| crystal | space group | system | functional | remark | result | measured |
|---|---|---|---|---|---|---|
| Cs3As5O9 | P31m, no. 157 | - | LDA | doubtful: it includes the strain energy of another functional's geometry | formation energy from the elements -1.51 eV per atom | - |
| Ni6As2P | P-6, no. 174 | (0001) biaxial strain, ε = +1.5% | PBEsol | - | total energy per atom referenced to zero strain 3.359 meV/atom; mean biaxial stress (tension positive) 2.856 GPa | - |
| IrPt2 | Immm, no. 71 | (001) biaxial strain, ε = +2% | PBE | - | atomic volume 15.6 Å³/atom | - |
| CaTiO3 | P4mm, no. 99 | - | RPBE+U | doubtful: it relaxed to a cell whose proportions differ from the given one's by over 8% | total (electronic + ionic) dielectric constant 16.7 | CaTiO3 (Pnma): static permittivity = 162 (at microwave frequency) |
| Ba3ZrTi2O9 | P4/mmm, no. 123 | under +3% shear between [100] and [001] | PBEsol | - | total energy per atom referenced to zero strain 4.018 meV/atom; σ_shear 3.215 GPa | - |
| TaVCo2 | P4/mmm, no. 123 | - | PET-OMat-S (machine-learned potential) | - | polycrystalline shear modulus in the Voigt-Reuss-Hill approximation 66.88 GPa; isotropic Young's modulus in the Voigt–Reuss–Hill (VRH) scheme 179.6 GPa; elastic stiffness constant C11 264.7 GPa; elastic stiffness constant C12 148.9 GPa; elastic stiffness constant C13 149.2 GPa; elastic stiffness constant C33 288.1 GPa | - |
| AlBN2 | P-6m2, no. 187 | - | TPSS | doubtful: it includes the strain energy of another functional's geometry | formation energy from the elements -0.45 eV per atom | - |
| Hf2PdPtGeSi | Pmm2, no. 25 | - | PET-OMat-S (machine-learned potential) | - | minimum optical phonon frequency ω_min at the Γ point (imaginary modes negative) 96.06 cm⁻¹ | - |
| Ga2SeS | - | two-dimensional structure | HSE06 | doubtful | electron affinity (EA) 3.75 eV | - |
| GeSi2N4 | Imma, no. 74 | (001) biaxial strain, ε = +0.8% | HSE06@PBE | - | computed lowest direct band-gap energy E_dir 3.001 eV | - |
| Li6SbBi | R-3m, no. 166 | - | HSE06@PBE | - | computed lowest direct band-gap energy E_dir 1.686 eV | - |
| SD-Li2PNO2 | - | - | revPBE+D3(BJ) | - | conduction-band effective mass 0.57 m₀ | - |
| B6N5P | Cm, no. 8 | (010) biaxial strain, ε = -2% | GFN1-xTB (tight binding) | - | conduction-band effective mass 1.31 m₀ | - |
| WMoS2Se2 | Cm, no. 8 | (100) biaxial strain, ε = +0.75% | PBE+D3(BJ) | - | atomic volume 18.8 Å³/atom | - |
| Re2SSe3 | P3m1 | - | PBE+D3(BJ) | - | DOS within ~0.2 eV of EF 0.732 states/eV per atom | - |
| Rh3Ge | Pm-3m, no. 221 | same cell size and shape as Pd3Ge | WC | - | DOS within ~0.2 eV of EF 1.370 states/eV per atom; mean Fermi speed 2.199 10⁵ m/s | - |
| Ca2ZrHfO6 | P4/mmm, no. 123 | - | PBE | - | conduction-band effective mass 0.53 m₀ | - |
| ZrVCN | P4/mmm, no. 123 | - | MACE-MPA-0 (machine-learned potential) | - | minimum optical phonon frequency ω_min at the Γ point (imaginary modes negative) 129.0 cm⁻¹ | - |
| Ho3ScN4 | Pm-3m, no. 221 | - | PBEsol | not the ground state | largest single-site spin moment (m_max) 3.860 μ_B | - |
| Li8CrO6 | P63cm, no. 185 | - | PBE+U | - | unit-cell parameter a 5.550 Å; unit cell dimension c 10.81 Å | - |
| AsSbSeTe2 | R3m, no. 160 | - | r²SCAN+D3(BJ) | - | formation energy from the elements -0.11 eV per atom | - |
| MoSeTe | Pm | +0.5% uniaxial strain along [001] | HSE06@PBE | - | computed band gap Eg 1.17 eV | - |
| NbWS4 | - | two-dimensional structure, uniaxially strained in-plane by -2%, normal to a shortest lattice vector | LDA | - | DOS within ~0.2 eV of EF 0.476 states/eV per atom | - |
| Zr2Se3S | Cm, no. 8 | - | SevenNet-l3i5+D3(BJ) (machine-learned potential) | - | bulk elastic modulus 38 GPa | - |
| ZrTi5N6 | C2/m, no. 12 | [010] axis strained uniaxially by +1.2% | PBEsol | - | d_max from Zr to its first coordination shell 2.197 Å; strain averaged over the two transverse directions -0.301 % | - |
| CoNi3Si2 | P-3m1, no. 164 | - | PBE | - | formation energy from the elements -0.48 eV per atom | - |
| NaMnO2 | P-1, no. 2 | [001] axis strained uniaxially by -0.5% | PBE+U | - | largest single-site spin moment (m_max) 3.853 μ_B | unstrained NaMnO2 (P-1): ordered moment = 2.92 μB (for Mn, neutron powder diffraction) |
| C | Fd-3m, no. 227 | under +5.4% shear between [110] and [001] | r2SCAN | - | total energy per atom referenced to zero strain 30.34 meV/atom; σ_shear 31.75 GPa | - |
| AlB7N8 | Cmm2, no. 35 | - | PET-MAD-S 1.6+D3(BJ) (machine-learned potential) | - | atomic volume 9.6 Å³/atom | - |
| Mg4ZrSnSi2N8 | P1, no. 1 | - | PBE | - | atomic volume 12.4 Å³/atom | - |
| Al2B4N5P | P3m1, no. 156 | - | PBE+D3(BJ) | - | unit-cell parameter a 2.650 Å; unit cell dimension c 18.38 Å; crystallographic density Dx 2.945 g/cm³; ⟨dNN⟩ 1.706 Å | - |
| CuAu-ordered InGaSb2 | P-4m2, no. 115 | under +1.8% shear between [100] and [001] | r2SCAN | - | ⟨dNN⟩ 2.712 Å; shortest Ga–neighbor distance in the first coordination shell 2.677 Å; d_max from Ga to its first coordination shell 2.697 Å | - |